First-principles data

| Formula | Symmetry | System | Theory | Remark | Result | experiment |
|---|---|---|---|---|---|---|
| V₃SrO₇ | Pmmn, #59 | - | DFT-r2SCAN | - | maximum atomic magnetic moment μ_max 0.70 μ_B; saturation magnetic polarisation J_s 0.00 T; min(E_non-FM) − E_FM -6 meV per magnetic atom | - |
| PbSbO₂Cl | Cmcm, #63 | - | r2SCAN+rVV10 | - | κ_ph,a (300 K, r2SCAN BTE) 2.24 W/(m·K); lattice thermal conductivity along the b axis at 300 K (BTE, r2SCAN) 1.11 W/(m·K); c-axis lattice thermal conductivity at 300 K from the Boltzmann transport equation with r2SCAN 3.55 W/(m·K); phonon MFP at 50% of cumulative κ_L at 300 K from the Boltzmann transport equation with r2SCAN 9.2 nm; isotopically pure average lattice thermal conductivity at 300 K (r2SCAN, BTE) 2.31 W/(m·K); four-phonon scattering rate of heat-carrying phonons normalized to their total rate at 300 K (Boltzmann equation, r2SCAN functional) 9.5 % | - |
| Na2CN2 | I4/mmm | - | DFT-r2SCAN | - | net magnetic moment μ 0.00 μB per atom | - |
| (010)-oriented AgGe₂Te₃ surface | Immm, #71 | - | r2SCAN+rVV10 | - | WF 4.75 eV | - |
| Au₂BaSiSe₄ | I222, #23 | - | r2SCAN+rVV10 | - | net magnetic moment μ 0.00 μB per atom | - |
| orthorhombic MgSiN2 | Pna21 | temperature: 300, grain: 1000 | DFT-PBEsol | - | maximum directional κ_lat at T = 300 K from the phonon BTE with PBEsol force constants 55.16 W/(m·K); PBEsol-BTE mean phonon thermal conductivity at 300 K neglecting phonon-isotope scattering 54.84 W/(m·K); PBEsol-BTE ratio of four-phonon to total scattering for heat-transporting modes at T = 300 K 2.3 %; phonon mean free path at 50% cumulative lattice thermal conductivity at 300 K (BTE, PBEsol) 194.9 nm; PBEsol lattice thermal conductivity κ_a at T = 300 K from the Peierls–Boltzmann equation 47.96 W/(m·K); κ_L along b at 300 K (BTE, PBEsol) 55.16 W/(m·K) | thermal conductivity 23 W/(m K) (polycrystal, 300 K) |
| La₂GeSi₂ | Cmcm, #63 | - | DFT-r2SCAN | - | modulus of rigidity (G) 44 GPa; elastic modulus (E) 112 GPa | - |
| VHfO₄ | P2/c, #13 | temperature: 300 | Boltzmann equation in the hybrid HSE06 | without scattering by spins | average lattice thermal conductivity at 300 K (HSE06) 8.18 W/(m·K); κ_L along the lowest-κ direction at 300 K (HSE06, BTE) 6.04 W/(m·K); κ_L anisotropy (max/min) at 300 K from the HSE06 phonon BTE 1.58 | - |